Formula  Space group  Case  Theory  Remark  Result  lab value
Al<sub>4</sub>AsPSb<sub>2</sub>  Cm  -1.5% uniaxial strain along [001]  RS-DDH  -  theoretical direct gap E<sub>g</sub>,dir 1.610 eV  -
C6H28N6S6Si2  P-1  -  DFT (r2SCAN)  -  arithmetic mean of the Voigt and Reuss shear moduli 7.09 GPa; Young's modulus (Voigt–Reuss–Hill average) 18.73 GPa; Poisson's ratio (Hill) 0.321; longitudinal wave speed c<sub>L</sub> in a polycrystal 4.321 km s⁻¹; v<sub>t</sub> (polycrystal) 2.221 km s⁻¹  -
BrCN  P4/nmm  at 0.5 GPa  vdW-DF3-opt1  -  lowest zone-center optical phonon frequency (negative if imaginary) 72.13 cm⁻¹  -
Co<sub>5</sub>Fe<sub>7</sub>NiPd  P4mm  -  DFT (PBEsol)  -  lattice parameter a 2.723 Å; c lattice constant 21.32 Å; crystallographic density D<sub>x</sub> 8.938 g/cm^3; mean nearest-neighbor separation 2.432 Å  -
AgZn<sub>5</sub>  Cmmm  -  PBEsol+D3(BJ)  -  density of states within about 0.2 eV of the Fermi energy 0.293 states/eV per atom  -
O<sub>2</sub>Pb  Pnma  +3% uniaxial strain along [010]  DFT (PBEsol)  -  strain-induced change in total energy 4.157 meV per atom; uniaxial tensile stress (negative in compression) 3.381 GPa  -
BI<sub>3</sub>  P6<sub>3</sub>/m  at 6 GPa  DFT (LDA)  -  hole eff. mass (directional harmonic avg.) 0.503 mₑ  -
OSeZn<sub>2</sub>  P-4m2  -  DFT (PBEsol)  -  bulk modulus B 94 GPa  -
Sn2SBr2  R-3m  -  rev-vdW-DF2  -  lowest zone-center optical phonon frequency (negative if imaginary) 46.97 cm⁻¹  -
Cs<sub>2</sub>I<sub>6</sub>LiV  P-3m1  +3% uniaxial strain along [0001]  SevenNet-0 (machine-learned potential)  -  strain-induced change in total energy 2.371 meV per atom; uniaxial tensile stress (negative in compression) 0.637 GPa  -
Ba<sub>2</sub>Bi<sub>2</sub>F<sub>2</sub>IrRh  P-4m2  -  vdW-DF-cx  doubtful: it includes the strain energy of another functional's geometry  formation energy per atom -1.68 eV/atom  -
SbF5  I4/m  -  rev-vdW-DF2  -  conduction-band effective mass 0.83 mₑ  -
Pt<sub>6</sub>TiY  P4/mmm  -  hybrid DFT (HSE06)  -  lowest zone-center optical phonon frequency (negative if imaginary) 84.36 cm⁻¹  -
TiW3C2N2  P3m1  -  DFT (PBEsol)  -  net spin moment 0.06 Bohr magnetons per atom  -
CdMgRh<sub>8</sub>Si<sub>2</sub>Zn<sub>4</sub>  I4/mmm  +1.5% shear strain between [001] and [100]  PET-OMAD-S (machine-learned potential)  -  strain-induced change in total energy 0.980 meV per atom; σ<sub>shear</sub> 1.583 GPa  -
double perovskite Ba<sub>2</sub>MnO<sub>6</sub>W  Fm-3m  -  DFT (PBEsol)  not the ground state  Poisson's ratio (Hill) 0.305; longitudinal wave speed c<sub>L</sub> in a polycrystal 4.954 km s⁻¹; v<sub>t</sub> (polycrystal) 2.625 km s⁻¹; elastic-constant Debye temperature T<sub>D</sub> 366.8 K  -
Cu<sub>2</sub>IrNi  I4/mmm  -  PBEsol+DMFT  -  maximum long-time d-shell magnetic moment in the paramagnetic phase 0.285 μ_B; maximum equal-time d-shell moment 1.030 μ_B; m*/m<sub>band</sub> 1.352  -
ClH<sub>3</sub>Pb  Cmc2<sub>1</sub>  -  LDA (VWN)  -  conduction-band effective mass 0.40 mₑ  -
Co<sub>2</sub>CuNi  P4mm  -  WC  -  net spin moment 0.92 Bohr magnetons per atom  -
BiOPS<sub>2</sub>  P4/nmm  -  DFT (LDA)  -  volume 17.5 Å^3/atom  -
AlS  P-3m1  -  PET-OMAD-S+D3(BJ) (machine-learned potential)  -  volume 20.3 Å^3/atom  -
MoReS<sub>6</sub>Ti  P3m1  at 1 GPa  r2SCAN+rVV10  -  volume 17.8 Å^3/atom  -
Ca2AsI  P3m1  +2.25% shear strain between [0001] and [1-100]  r2SCAN+SOC  -  theoretical direct gap E<sub>g</sub>,dir 2.482 eV  -
O<sub>6</sub>PtSr<sub>2</sub>V  Fm-3m  -  DFT (r2SCAN)  -  formation energy per atom -2.35 eV/atom  -
GaInMgO<sub>4</sub>  R3m  +1.6% biaxial strain in the (0001) plane, other dimensions held  revTPSS  -  conduction-band effective mass 0.22 mₑ  -
α-SeSn  -  -  hybrid DFT (HSE06)  -  theoretical direct gap E<sub>g</sub>,dir 1.411 eV  smallest direct gap = 1.07 eV (orthorhombic (GeS-type, Pnma), single crystal, 20 K, photoreflectance)
Be<sub>2</sub>HgSe<sub>3</sub>TeZn  Cm  -0.8% biaxial strain in the (001) plane  hybrid DFT (HSE06)  -  theoretical direct gap E<sub>g</sub>,dir 1.494 eV  -
Fe4AuGeC2  P-6m2  -  SevenNet-0 (machine-learned potential)  -  volume 11.3 Å^3/atom  -
ordered HgSe<sub>0.75</sub>S<sub>0.25</sub>  P-1  -  rev-vdW-DF2  -  formation energy per atom -0.12 eV/atom  -
Pd<sub>3</sub>Zn  P6<sub>3</sub>/mmc  -  DFT (PBEsol)  -  bulk modulus B 182 GPa  -
CrIr<sub>3</sub>  Pm-3m  -  DFT (r2SCAN)  -  volume 13.8 Å^3/atom  -
O<sub>8</sub>Pb<sub>5</sub>Sr<sub>3</sub>  I4mm  -  DFT (PBEsol)  doubtful  hole eff. mass (directional harmonic avg.) 1.809 mₑ  -